Computed values

crystal	space group	system	theory	remark	result	experiment
trigonal Mg3H4O5	No. 164	-	PBE0	-	computed band gap E_g 6.53 eV	-
rhombohedral Sc3InS3Se3	No. 160	-	PBE+D3(BJ)	-	computed lowest direct bandgap 1.657 eV	-
zinc-blende cadmium telluride	No. 216	-	CHGNet 0.3.0+D3(BJ) (machine-learned potential)	-	average volume per atom 34.7 Å³ per atom	volume = 34.01 Å³/atom (diffraction)
orthorhombic sodium germanate	No. 36	+3% biaxial strain in (001), no Poisson relaxation	WC	-	electron effective mass m* 0.42 m_e	-
galena (PbS)	Fm-3m	+0.75% uniaxial strain along [001]	GW (G0W0 from PBE)	-	computed band gap E_g 0.65 eV	unstrained PbS (Fm-3m): band gap = 0.4 eV (bulk)
cubic SbK3	-	-	GGA-PBE	without LO-TO splitting	ω_max(Γ) 115 1/cm	-
rhombohedral yttrium monochloride	No. 166	-	LDA	doubtful: it includes the strain energy of another functional's geometry	heat of formation -1.65 eV atom⁻¹	-
Ba3Fe2TeO9	P63mc	-	PBE+U	-	net magnetization 0.00 Bohr magnetons per atom	-